Calculated properties

* SrLiSb in Pnma: r²SCAN mean atomic volume 27.5 Å^3/atom [measured: volume 27.29 Å³/atom (diffraction)]
* SnCsSbTe<sub>3</sub> in P2<sub>1</sub>/m: r2SCAN+rVV10 mean atomic volume 39.8 Å^3/atom
* Cu<sub>4</sub>PtCa in P-6m2: r²SCAN mean atomic volume 15.4 Å^3/atom
* Sr<sub>2</sub>Cs<sub>3</sub>F<sub>7</sub> in I4/mmm: r²SCAN mean atomic volume 22.9 Å^3/atom